DFT results

Crystal & Symmetry & System & Functional & Remark & Result & experiment \\
\hline
Ta₅AlSiC₃ & R3m & - & DFT-r2SCAN & - & volume 13 Å³ per atom & - \\
BaSrTi2O6 & R3m & +2% biaxial strain in the (0001) plane, other dimensions held & PBE+U & - & computed band gap 2.7 eV & Ba0.5Sr0.5TiO3 (alloy, Pm-3m): optical gap = 3.05 eV (film, spin-coated at 5500 rpm on Si, annealed at 850 C, Tauc plot from reflectance) \\
MoSeTe & - & 2D form, +1.2% biaxial strain in its plane & DFT-r2SCAN & - & valence band maximum below the vacuum level 5.3 eV & - \\
1T-TaS₂ & - & +0.5% uniaxial strain along [1-100] & PBE+D3(BJ) & - & N(E) within ~0.2 eV of EF 0.473 states/eV per atom; average Fermi velocity 5.526 10⁵ m/s; elastic strain energy 0.272 meV atom⁻¹; uniaxial tensile stress (negative in compression) 0.845 GPa & - \\
HP3-SiS₂ & - & - & PBE+D3(BJ) & without LO-TO splitting & top zone-centre optical mode 549 1/cm & SiS2 (bulk chain structure of edge-sharing tetrahedra, Ibam): highest zone-centre phonon = 630 cm⁻¹ (Raman) \\
PtCoO₂ delafossite & - & -1.5% biaxial strain in the (0001) plane & PET-MAD-S 1.6 (machine-learned potential) & - & volume 10 Å³ per atom & - \\
PbMgSe₂ & Cm & - & rev-vdW-DF2 & - & volume 27 Å³ per atom & - \\
SnPtS₃Se & - & 2D form, +6% uniaxial strain along a shortest lattice vector, other dimensions held & MACE-MPA-0+D3(BJ) (machine-learned potential) & - & elastic strain energy 30.83 meV atom⁻¹; in-plane uniaxial stress (+ tensile, − compressive) 4.190 N/m & - \\
CaFe₂OS₂ & Pmmn & - & SCAN & - & net magnetization 1.3 μ_B/atom & - \\
Zr₃Ag & Pm-3m & -1% biaxial strain in the (001) plane & DFT-PBEsol & - & N(E) within ~0.2 eV of EF 1.291 states/eV per atom; average Fermi velocity 2.883 10⁵ m/s; elastic strain energy 1.465 meV atom⁻¹; half-trace of the in-plane stress tensor (compression negative) -1.089 GPa & - \\
Mo4SSe7 & P3m1 & - & rev-vdW-DF2 & - & volume 20 Å³ per atom & - \\
NbW & Cmmm & - & DFT-PBE & - & N(E) within ~0.2 eV of EF 0.675 states/eV per atom; total-energy difference E − E_P21/m 0.80 meV atom⁻¹ & - \\
cubic perovskite CsCdF3 & Pm-3m & -1% biaxial strain in the (001) plane & DFT-PBEsol & doubtful & directionally averaged hole effective mass (harmonic mean) 1.013 m₀ & - \\
Zn6S2Se3Te & Cm & - & HSE06@PBE & - & computed band gap 2.0 eV & - \\
B20 RuSi & - & - & DFT-PBEsol & - & ΔHf -0.7 eV atom⁻¹ & RuSi (phase not stated): formation enthalpy = -84.098 kJ/mol \\
V₂AgO₄ & I4₁/amd & spins ferromagnetic & DFT-PBE & - & net magnetization 0.4 μ_B/atom & - \\